PBE gives the CuScS₂(112̄0) surface (space group P3m1, #156) (5.6 Å thin film) an electron affinity of 4.0 eV. PBEsol predicts that the GaAgCaSb₂(112̄0) surface (space group P3m1, #156) (6.8 Å thin film) has an electron affinity of 3.9 eV. PBEsol predicts that the (111) surface of Li2O (space group Fm-3m) (7.9 Å film) has an electron affinity of 0.9 eV. LDA gives a sheet of AsSbSTe2 (space group R3m) (1 layer) an electron affinity of 4.3 eV. PBE+D3(BJ) gives a 2D sheet of WSSe (space group P3m1, #156) (number of layers: 2) an electron affinity of 3.4 eV. PBEsol+D3(BJ) predicts that a 2D sheet of germanium disulfide has an electron affinity of 3.9 eV. r2SCAN predicts that the Zn₃Cd₂S₄Se(112̄0) surface (space group R3m, #160) (5.9 Å thin film) has an electron affinity of 3.7 eV. revPBE gives the AlIn₃P₄(010) surface (space group Cm, #8) (10.3 Å thin film) an electron affinity of 4.0 eV. HSE06 gives a 2D sheet of BiSbSe₂Te (space group R3m, #160) (number of layers: 2) (remark: doubtful) an electron affinity of 4.6 eV. r2SCAN+D3(BJ) predicts that the zinc silicon nitride(112̄0) surface (space group P3m1, #156) (10.7 Å thin film) has an electron affinity of 3.8 eV. In experiments on BN (cubic, F-43m), the electron affinity is -0.3 eV. LDA predicts that a 2D sheet of boron nitride (space group Fmm2, #42) (number of layers: 1) has an electron affinity of 1.6 eV. Measurements on MgO (Fm-3m) find an electron affinity of 1 eV. r2SCAN predicts that the magnesium oxide(001) surface (12.6 Å thin film) has an electron affinity of 1.2 eV. WC predicts that a thin (100)-oriented layer of yttria (~11 Å thick, outermost O replaced by Se) has an electron affinity of 3.5 eV. PBE0@PBE gives a sheet of Al5GaSe4S2 (remark: doubtful) an electron affinity of 3.5 eV. As measured, InSe (layered, R3m) has an electron affinity of 4.45 eV (few layers). HSE06@PBE gives a sheet of beta-InSe (space group P63/mmc) (2 layers) an electron affinity of 4.4 eV. r2SCAN predicts that a 2D sheet of Si₃H (bromine replacing the outermost hydrogen) has an electron affinity of 4.4 eV. PBEsol predicts that the Zn₂CdS₂Se(100) surface (space group Imm2, #44) (3.9 Å thin film) has an electron affinity of 3.5 eV. PBE0@PBE predicts that the 4H-silicon carbide(101̄0) surface (10.7 Å thick hydrogen-passivated film) has an electron affinity of 1.7 eV. PBEsol predicts that the Pb₄TeSSe₂(110) surface (space group P4mm, #99) (9.2 Å thin film) has an electron affinity of 3.9 eV. PBE gives the MgCaS₂(101̄0) surface (space group R3̄m, #166) (6.7 Å thin film) an electron affinity of 3.3 eV. HSEsol predicts that the germanium(001) surface (5.8 Å thick hydrogen-passivated film) has an electron affinity of 3.0 eV. LDA gives a 2D sheet of β-magnesium chloride (number of layers: 1) an electron affinity of 2.6 eV. r2SCAN+rVV10 gives a sheet of Sb2Te3 (space group R-3m) (2 layers) an electron affinity of 4.3 eV. r2SCAN gives the (010) surface of Ge2BiSbTe5 (space group Cm) (6.2 Å film) an electron affinity of 3.8 eV. PBE predicts that a (100) film of In2AlN3 (about 10 Å thick (on the ordered crystal's own axes)) has an electron affinity of 4.4 eV. r2SCAN+D3(BJ)-ATM predicts that a 2D sheet of W₂S₃Se (space group C2/m, #12) (number of layers: 1) (remark: doubtful) has an electron affinity of 3.7 eV. LDA predicts that the zirconium titanate(001) surface (space group C2/m, #12) (7.2 Å thin film) has an electron affinity of 3.4 eV. PBEsol predicts that the ScYN₂(010) surface (space group C2/m, #12) (8.3 Å thin film) has an electron affinity of 2.7 eV. r2SCAN+rVV10 predicts that a 2D sheet of vanadium(III) oxybromide (space group Pmmn, #59) (number of layers: 2) has an electron affinity of 5.2 eV. PBEsol predicts that the GeSb₂Se₄(112̄0) surface (space group R3̄m, #166) (7.7 Å thin film) has an electron affinity of 4.2 eV. PBEsol+D3(BJ) gives the In₃PAsSb(010) surface (space group Imm2, #44) (6.5 Å thin film) an electron affinity of 4.5 eV. In the lab, CdS (P63mc) shows an electron affinity of 4.8 eV (single crystal, photoemission). HSE06@PBE predicts that the (11-20) surface of wurtzite CdS (space group P63mc) (8.3 Å film) has an electron affinity of 4.0 eV.